Calculated properties

With r2SCAN+rVV10, we obtain for La2Mg2Te5 in Pmc2_1 a V/N of 33.9 A^3/atom.
Calculations on HfPd2Se6Ta in P-3m1 with r2SCAN+rVV10 yield a formation energy of -0.68 eV atom⁻¹.
Calculations on O6SeSr2Zn in P2_1/c with DFT (r2SCAN) yield a formation energy of -2.01 eV atom⁻¹.
With DFT (r2SCAN), we obtain for Ga2O6Ru in Pmc2_1 a formation energy of -1.49 eV atom⁻¹.
With DFT (r2SCAN), we obtain for the (210) surface of TiMnFe4 in F-43m a surface energy σ of 2.40 J/m^2.
Calculations on hexagonal Be3N2 with DFT (r2SCAN) yield a density of 2.70 g/cm3, an energy relative to competing phases of 31 meV/atom and a cohesive energy (E_coh) of 5.38 eV atom⁻¹. In experiments on Be3N2 (P63/mmc), the density is 2.71 g/cm³ (β, hexagonal, theoretical density).
Calculations on Mo3PN4 in R3m with r2SCAN+rVV10 yield an energy relative to competing phases of 23 meV/atom, a cohesive energy (E_coh) of 5.70 eV atom⁻¹ and a DOS at E_F of 0.28 per eV per atom.
With r2SCAN+rVV10, we obtain for ScVAsSe2 in P2/m a formation energy of -1.27 eV atom⁻¹.
With r2SCAN+rVV10, we obtain for InC in Immm a V/N of 18.7 A^3/atom.
With DFT (r2SCAN), we obtain for Mn2PtN in I-4m2 a net magnetic moment μ of 0.00 μB per atom.
Calculations on keatite (O2Si) with PBE0 yield a V/N of 14.2 A^3/atom. In experiments on it, the volume is 13.22 Å³/atom (293 K, diffraction).
With r2SCAN+U, we obtain for NiHf2O6 in P212121 a net magnetic moment μ of 0.00 μB per atom.
Calculations on C2FeGaLi2O14Zn6 in Pc with r2SCAN+U yield a formation energy of -1.79 eV atom⁻¹.
Calculations on Al4Fe5Ga in P4/mmm with DFT (r2SCAN) yield a shear elastic modulus of 80 GPa and a Young's modulus of 203 GPa.
Calculations on Au2InSi3Sn2 in P-3m1 with DFT (r2SCAN) yield a density of 7.53 g/cm3, an energy relative to competing phases of 93 meV/atom, a cohesive energy (E_coh) of 3.74 eV atom⁻¹ and a DOS at E_F of 0.29 per eV per atom.
Calculations on Bi3In4Sb in P4mm with r2SCAN+rVV10 yield a bulk modulus B_0 of 36 GPa.
With DFT (r2SCAN), we obtain for Ba5KNi6O18 in P-62m a V/N of 13.2 A^3/atom.
Calculations on Ca2GeP4Pt in P2/c with DFT (r2SCAN) yield a net magnetic moment μ of 0.00 μB per atom.
With r2SCANh, we obtain for Al2Cs3H9 in P6_3/mmc a calculated band gap of 4.42 eV.
Calculations on CoHf4Pd11 in C2/m (double counting: fixed, bands: pbesol, kelvin: 600) with PBEsol+DMFT at 600 K with a fixed double counting yield a magnetic-ion share of the DMFT DOS at the gap edge where that share is smaller (0 if gapless or if a wide band sets the gap) of 0.00 %.
With DFT (r2SCAN), we obtain for the (01-11) face of NiPd2 in P-3m1 a surface energy σ of 1.58 J/m^2.
Calculations on AsLiMoS in P6_3mc with r2SCAN+rVV10 yield a formation energy of -0.84 eV atom⁻¹.
With DFT (r2SCAN), we obtain for Zn3In in P-3 (no spin) a V/N of 18.2 A^3/atom.
Calculations on In2SiS5 in Pc with r2SCAN+rVV10 yield a net magnetic moment μ of 0.00 μB per atom.